Computed values

[mBJ] Ag2GaAlO4 [C2/m]: calculated band gap = 1.69 eV
[PBE+D3(BJ)] AgCu4Al5 [C2/m], +1.2% uniaxial strain along [010]: calculated band gap = 0.00 eV
[DFT-PBE] BaSrNb2O6 [Fm-3m]: calculated band gap = 0.00 eV
[DFT-PBEsol] Ni3Sn2Sb2 [Cm]: calculated band gap = 0.00 eV
[HSE06@PBE] zinc-blende InP [F-43m]: calculated band gap = 1.32 eV; vs experimental value: band gap 1.34 eV (298 K)
[DFT (LDA)] Na6SbBi [P-6m2], -0.5% uniaxial strain along [1-100] (remark: doubtful: the gap is so narrow that the bands may be crossed or inverted): calculated band gap = 0.14 eV
[DFT-PBEsol] ZrGe2SiO8 [Cmmm], +1.6% biaxial strain in the (001) plane, other dimensions held: calculated band gap = 1.94 eV
[DFT-PBEsol] Mn2IrCo [C2/m], at 2.5 GPa (remark: not the ground state): calculated band gap = 0.00 eV
[PBE+D2] ordered MoS1.5Se0.5 [P3m1], -3% uniaxial strain along [0001], other dimensions held: calculated band gap = 0.50 eV; vs experimental value: MoS1.5Se0.5 (alloy, P63/mmc): optical gap 1.79 eV (1 layer, photoluminescence)
[HSE06@PBE] GeWO5 [I4mm]: calculated band gap = 3.75 eV
[hybrid DFT (HSE06)] PtS-type PtO: calculated band gap = 0.95 eV; vs experimental value: PtO (phase not stated): band gap 1.3 eV (anodic passive film on the metal)
[DFT (LDA)] LiNbO3 [C2/m], -0.75% biaxial strain in the (010) plane: calculated band gap = 3.49 eV; vs experimental value: unstrained LiNbO3 (trigonal, R3c): band gap 4.0 eV
[PBE+D3(BJ)] ordered Sn0.5Si0.5O2 [I41md]: calculated band gap = 1.93 eV
[DFT-PBE] Li3VO4 [Pmn21]: calculated band gap = 3.92 eV; vs experimental value: optical gap 3.87 eV (single crystal, UV-visible transmission edge)
[vdW-DF-cx] W3MoS2Te6 [Pm], at 4 GPa: calculated band gap = 0.00 eV
[rVV10] MoNbS3Se [Pm]: calculated band gap = 0.00 eV
[DFT-PBE] PbGeAs2 [R3m]: calculated band gap = 0.00 eV
[GW (G0W0 from PBE)] KNaLi2Se2 [P4mm], +1% biaxial strain in the (001) plane: calculated band gap = 3.64 eV
[DFT-PBEsol] alpha-MnTe [P63/mmc] (remark: doubtful: so small a gap may close between the k-points): calculated band gap = 0.09 eV; vs experimental value: band gap 1.3 eV (NiAs type)
[HSE06@PBE] Li2TaNbO6 [R3], +1.2% biaxial strain in the (0001) plane: calculated band gap = 5.41 eV
[DFT-PBE] Bi2FeAlO6 [R3], +3% uniaxial strain along [0001], other dimensions held (remark: doubtful): calculated band gap = 1.10 eV
[HSE06@PBE] chalcopyrite-type LiPN2, -1.5% biaxial strain in the (001) plane: calculated band gap = 5.09 eV
[hybrid DFT (HSE06)] BiSb3Se3Te3 [R3m], +0.8% biaxial strain in the (001) plane (remark: doubtful: the step to a band edge, which was taken from another method's bands, may not hold here): calculated band gap = 0.25 eV
[PBE+D3(BJ)] Sn3ZnO4 [Pmm2], -2.25% biaxial strain in the (001) plane, other dimensions held (remark: doubtful): calculated band gap = 0.19 eV
[DFT (LDA)] CoNiGe2 [Pmn21], +6.75% shear strain between [001] and [010]: calculated band gap = 0.00 eV
[BLYP] LuSe [F-43m]: calculated band gap = 0.00 eV
[rev-vdW-DF2] SnGeS2 [Pmn21]: calculated band gap = 0.76 eV
[HSE06@PBE] In2AlP3 [Cc]: calculated band gap = 2.24 eV
[PBE+D3] Se [Pbam]: calculated band gap = 0.00 eV; vs experimental value: Se (P3121): band gap 1.74 eV
[DFT-PBEsol] Ge5Si [I-4m2]: calculated band gap = 0.32 eV
[HSE06@PBE] AlInGa2As4 [P-4m2], -0.75% uniaxial strain along [110]: calculated band gap = 1.07 eV
[DFT (LDA)] L11 PtCu [R-3m], +2% uniaxial strain along [0001]: calculated band gap = 0.00 eV